Calculated properties

Co2PtCu4 (R3m, no. 160), -2.4% equibiaxial strain in (0001)
functional: DFT-PBE
magnetization M: 0.47 μB/atom

BaZnOSe (Pm)
functional: hybrid DFT (HSE06)
theoretical band gap: 1.93 eV

In2GaAlO6 (P-6m2)
functional: LAK
remark: doubtful: it includes the strain energy of another functional's geometry
E_f: -2.38 eV/atom

HfSiTe (P4/nmm)
functional: PBE+D3(BJ)
density: 8.914 g/cm^3
average distance from each atom to its closest neighbor: 2.746 Å
lattice parameter a: 3.648 Å
unit-cell edge length c: 9.357 Å
average distance from the Hf site to its 8 nearest neighbors: 2.829 Å
experimental value: density = 8.47 g/cm³ (calculated from lattice parameters), a = 3.67, c = 9.73 Å

Zr4S5Se3 (Cm, no. 8)
functional: SevenNet-0 (machine-learned potential)
remark: without LO-TO splitting
maximum zone-center phonon frequency (no LO-TO splitting): 310 cm⁻¹

LiCdH2 (P4/mmm, no. 123), at p = 10 GPa
functional: DFT-PBEsol
cell volume per atom: 9.8 Å³ per atom

WNbTe4, sheet, +4% biaxial strain in its plane
functional: DFT (LDA)
E_vac − EF: 5.27 eV

Ti2W (Cmmm, no. 65)
functional: DFT (r2SCAN)
remark: doubtful: it includes the strain energy of another functional's geometry
E_f: 0.07 eV/atom

BaMg2Sb2 (P-3m1, no. 164)
functional: DFT-PBE
theoretical band gap: 0.84 eV

Na2NiCl4 (I4_1/amd, no. 141), FM state
functional: DFT-PBE
remark: doubtful
density of states within about 0.4 eV of the Fermi energy: 0.504 states/eV per atom
DOS spin polarization near EF: -99.81 %

MnTe (Fm-3m, no. 225), opposite spins on successive (111) layers
functional: hybrid DFT (HSE06)
theoretical band gap: 0.88 eV
experimental value: MnTe (NiAs type, P63/mmc): band gap = 1.27 eV

9R Cu
functional: DFT (LDA)
density of states within about 0.2 eV of the Fermi energy: 0.280 states/eV per atom
avg. Fermi velocity vF: 10.72 10⁵ m/s

HfZr2SiO8 (P-4m2, no. 115)
functional: DFT-PBEsol
theoretical smallest direct gap: 1.754 eV

SnTe (Pm-3m, no. 221)
functional: DFT (r2SCAN)
density: 6.964 g/cm^3
average distance from each atom to its closest neighbor: 3.366 Å
lattice parameter a: 3.887 Å
shortest distance between tin and a neighbouring atom: 3.366 Å
experimental value: SnTe (Fm-3m): density = 6.5 g/cm³

In2SSeTe, ultrathin sheet
functional: DFT-PBE
remark: doubtful
E_vac − EF: 5.50 eV

O3-NaScO2 (R-3m), -1.2% uniaxial strain along [0001]
functional: DFT-PBE
remark: without LO-TO splitting
maximum zone-center phonon frequency (no LO-TO splitting): 520 cm⁻¹

ZrNb3C2N2 (P3m1)
functional: DFT (r2SCAN)
cell volume per atom: 11.3 Å³ per atom

cubic perovskite YAlO3, at p = 5 GPa
functional: DFT (r2SCAN)
direction-averaged hole mass mh (harmonic mean): 0.748 m0

Hf5Ga3 (P63/mcm), -2.4% biaxial strain in the (0001) plane
functional: PET-MAD-S 1.6 (machine-learned potential)
cell volume per atom: 18.9 Å³ per atom
experimental value: unstrained Hf5Ga3 (P63/mcm): volume = 19.48 Å³/atom (diffraction)

PdSeS (Pca2_1, no. 29), +1.6% equibiaxial strain in (001)
functional: rev-vdW-DF2
lattice parameter a: 5.864 Å
b-axis lattice constant: 5.767 Å
density: 6.058 g/cm^3
average distance from each atom to its closest neighbor: 2.307 Å
shortest Se–neighbor distance in the first coordination shell: 2.269 Å
longest Se–X distance (X = first-shell neighbor): 2.497 Å

Pb4Ti2Sb2O13 (Imm2, no. 44), (100)-plane biaxial strain: +1.5%, cell clamped out of plane
functional: DFT-PBE
remark: doubtful
direction-averaged hole mass mh (harmonic mean): 1.087 m0

RuNbS4 (P-6m2, no. 187)
functional: rVV10
theoretical band gap: 0.00 eV

YCo5 (P6/mmm)
functional: DFT-PBE
lattice parameter a: 4.912 Å
unit-cell edge length c: 3.945 Å
density: 7.726 g/cm^3
average distance from each atom to its closest neighbor: 2.497 Å
shortest Y–neighbor distance in the first coordination shell: 2.836 Å
longest Y–X distance (X = first-shell neighbor): 3.150 Å
experimental value: a = 4.928, c = 3.992 Å, density = 7.59 g/cm³ (hexagonal)

Fe2CoNi (I-4m2, no. 119)
functional: PET-OMat-S (machine-learned potential)
minimum optical phonon frequency ω_min at the Γ point (imaginary modes negative): 182.4 cm⁻¹

YAg2 (P6/mmm, no. 191)
functional: MACE-MPA-0 (machine-learned potential)
minimum optical phonon frequency ω_min at the Γ point (imaginary modes negative): 64.40 cm⁻¹

WCrO4 (P-42_1m, no. 113)
functional: DFT-PBEsol
lattice parameter a: 4.688 Å
unit-cell edge length c: 5.537 Å
density: 8.184 g/cm^3
average distance from each atom to its closest neighbor: 1.916 Å
shortest O–neighbor distance in the first coordination shell: 1.880 Å
longest O–X distance (X = first-shell neighbor): 2.037 Å

Ru2Pt (Immm, no. 71)
functional: PET-OMat-S (machine-learned potential)
E_f: 0.02 eV/atom

Mg2ZnO3 (I4/mmm, no. 139), -1.6% [100] uniaxial strain
functional: rigid-ion Morse (force field)
minimum optical phonon frequency ω_min at the Γ point (imaginary modes negative): 169.5 cm⁻¹

SnAsGe2 (Pmm2, no. 25)
functional: DFT-PBEsol
E_f: 0.13 eV/atom

ScInN2 (R-3m, no. 166)
functional: MACE-MPA-0 (machine-learned potential)
K0: 158 GPa

Fe (Fm-3m, no. 225)
functional: DFT-PBEsol
density of states within about 0.2 eV of the Fermi energy: 1.645 states/eV per atom
avg. Fermi velocity vF: 3.737 10⁵ m/s
DOS spin polarization near EF: -8.36 %

GeSi2N4 (R3m, no. 160), +1.5% [0001] uniaxial strain
functional: DFT-PBE
theoretical smallest direct gap: 2.484 eV